Computed values

With r2SCAN+rVV10, we obtain for Bi2LuNa3Te6 in No. 12 a mass per unit volume of 6.25 g/cc, an energy above the lowest-energy combination of other phases of 4 meV atom⁻¹ and an E_coh per atom of 3.26 eV/atom. With r2SCAN+rVV10, we obtain for the CO4SF2(001) surface in No. 113 a surface energy γ of 0.09 J/m2. Calculations on α-cobalt in No. 194 with DFT-r2SCAN yield a volume of 10.6 Å^3/atom. When it is measured, the volume is 11.08 Å³/atom (diffraction). With DFT-HSE06, we obtain for ordered Hg0.5Cd0.5O in No. 166 a calculated minimum direct energy gap of 2.02 eV, a calculated SOC-corrected band gap of 2.03 eV, a mass per unit volume of 8.61 g/cc and an energy above the lowest-energy combination of other phases of -26 meV atom⁻¹. With DFT-r2SCAN, we obtain for O_i in MnHfSi in No. 62 a binding energy of an extra oxygen atom to the host lattice of 1.81 eV, a lattice volume expansion due to a single oxygen interstitial of 8.7 Å3 and a change in total magnetic moment of the cell on adding one O atom of 0.07 Bohr magnetons. Calculations on Ce6CsO12 in No. 164 with DFT-r2SCAN yield a volume of 15.0 Å^3/atom. With HSE06 without dispersion (on r2SCAN+rVV10's structures), we obtain for Mo2V2O11 in No. 166 (scheme: MBD-FI, parts: layers) an exfoliation energy E_exf at the HSE06 level with no vdW term of 7.8 meV Å⁻². Calculations on Re10Ta5TiN24 in No. 5 with DFT-r2SCAN (remark: the magnetic order is undecided) yield a magnetic moment of 0.04 μB per atom. Calculations on chalcopyrite lithium gallium telluride with DFT-HSE06 yield a calculated VBM–CBM gap of 2.53 eV. Experiment gives it a band gap of 2.31 eV (chalcopyrite). With r2SCAN+U+rVV10, we obtain for the alpha-nickel molybdate(110) surface in No. 12 (remark: about 1.2 eV less on a face of like energy) an ionisation energy I at the semilocal level of 7.96 eV and an electron affinity χ from a semilocal functional of 4.86 eV. Calculations on L12 Pd3Sn in Pm-3m with DFT-r2SCAN yield a ⟨γ⟩_Wulff of 1.37 J/m2, a percentage of total facet area from the dominant form in the equilibrium morphology of 54 %, a flatness of the equilibrium crystal habit of 1, a Wulff shape elongation of 1, a sphericity (Wulff construction) of 0.94 and a formation energy of a 5-nanometer particle of -0.325 eV/atom. With r2SCAN+rVV10, we obtain for the Re2W3Ta2Sc2(10-10) surface in No. 164 a surface energy γ of 2.83 J/m2. With r2SCAN+rVV10, we obtain for ordered MgSe0.5S0.5 in No. 166 a mass per unit volume of 3.51 g/cc, an energy above the lowest-energy combination of other phases of 13 meV atom⁻¹ and an E_coh per atom of 3.93 eV/atom. Calculations on the Ir2Os(031) surface in No. 71 with DFT-r2SCAN yield a surface energy γ of 2.75 J/m2. Calculations on the Ga8Pd3Tb3(010) surface in No. 44 with DFT-r2SCAN yield a work function φ of 3.64 eV. With DFT-r2SCAN, we obtain for Hf3CaN4 in No. 194 a compression modulus of 224 GPa.